{"compound": "YCoIn5", "space_group": "P4/mmm", "system": "+0.8% uniaxial strain along [001]", "method": "BLYP", "mean atomic volume [Å^3/atom]": 24}
{"compound": "ordered PbS0.2Te0.4Se0.4", "space_group": "Imm2", "system": "+0.5% strain applied along the [010] axis", "method": "PET-OMAD-S (machine-learned potential)", "mean atomic volume [Å^3/atom]": 30}
{"compound": "ZrNbC2", "space_group": "P-6m2", "system": "at 5 gigapascals", "method": "PBEsol", "mean atomic volume [Å^3/atom]": 12}
{"compound": "ordered SrCuSn0.5Ge1.5", "space_group": "Amm2", "method": "optB88-vdW", "mean atomic volume [Å^3/atom]": 23}
{"compound": "In3Ag2Co2Sb3", "space_group": "P3m1", "system": "at 2 gigapascals", "method": "OFR2", "mean atomic volume [Å^3/atom]": 20}
{"compound": "Sc5Ag4Zn", "space_group": "P4/mmm", "system": "-3% strain applied along the [110] axis", "method": "PBEsol", "mean atomic volume [Å^3/atom]": 19}
{"compound": "CuZr2Sb3", "space_group": "P-4m2", "method": "SevenNet-l3i5 (machine-learned potential)", "mean atomic volume [Å^3/atom]": 22, "experimental value": "volume 22.51 Å³/atom (diffraction)"}
{"compound": "Ca8Te3SeF8", "space_group": "C2/m", "method": "PBEsol", "mean atomic volume [Å^3/atom]": 19}
{"compound": "Ni2Au3CuSn6", "space_group": "P-31c", "method": "PBEsol", "mean atomic volume [Å^3/atom]": 20}
{"compound": "Ge2Si2C", "space_group": "Imm2", "system": "-3.6% (100) biaxial strain", "method": "PBEsol", "mean atomic volume [Å^3/atom]": 16}
{"compound": "WMo2", "space_group": "P-1", "system": "at 5 gigapascals", "method": "optPBE-vdW", "mean atomic volume [Å^3/atom]": 16}
{"compound": "AuSn4InSb4", "space_group": "P2", "system": "at 4.5 gigapascals", "method": "r2SCAN", "remark": "doubtful: the cell's symmetry or starting geometry may have kept it from a lower structure", "mean atomic volume [Å^3/atom]": 25}
{"compound": "Fe6AlGe", "space_group": "P4/mmm", "method": "HSE06", "mean atomic volume [Å^3/atom]": 13}
{"compound": "Ga2O3", "space_group": "Pnma", "system": "+0.75% strain applied along the [100] axis", "method": "PET-OMat-S+D3(BJ) (machine-learned potential)", "mean atomic volume [Å^3/atom]": 12, "experimental value": "unstrained Ga2O3 (C2/m): volume 10.44 Å³/atom (273 K, diffraction)"}
{"compound": "Co7Al", "space_group": "Fm-3m", "system": "+2.25% biaxial strain in the (001) plane", "method": "PET-OMat-S (machine-learned potential)", "mean atomic volume [Å^3/atom]": 11}
{"compound": "ordered RuAs1.5P0.5", "space_group": "Pm", "method": "HSE06", "mean atomic volume [Å^3/atom]": 16}
{"compound": "V2W2C3", "space_group": "C2/m", "method": "r2SCAN", "mean atomic volume [Å^3/atom]": 11}
{"compound": "cubic perovskite BaSiO3", "space_group": "Pm-3m", "method": "rigid-ion Morse (force field)", "mean atomic volume [Å^3/atom]": 11}
{"compound": "CuAl2O4", "space_group": "Fd-3m", "system": "at 6 gigapascals", "method": "PBEsol", "mean atomic volume [Å^3/atom]": 9, "experimental value": "CuAl2O4 (Fd-3m) at ambient pressure: volume 9.33 Å³/atom (diffraction)"}
{"compound": "face-centered cubic W", "method": "LDA", "mean atomic volume [Å^3/atom]": 16, "experimental value": "W (Im-3m): volume 15.85 Å³/atom (diffraction)"}
{"compound": "WMo5N3", "space_group": "P3m1", "method": "PET-OMAD-S (machine-learned potential)", "mean atomic volume [Å^3/atom]": 12}
{"compound": "Sc2GeO4", "space_group": "Fd-3m", "system": "at 4 gigapascals", "method": "HSE06", "mean atomic volume [Å^3/atom]": 13}
{"compound": "Zr3TiO", "space_group": "Pm-3m", "method": "r2SCAN", "mean atomic volume [Å^3/atom]": 18}
{"compound": "Cu2HfSSe2", "space_group": "C2/m", "method": "BEEF-vdW", "mean atomic volume [Å^3/atom]": 21}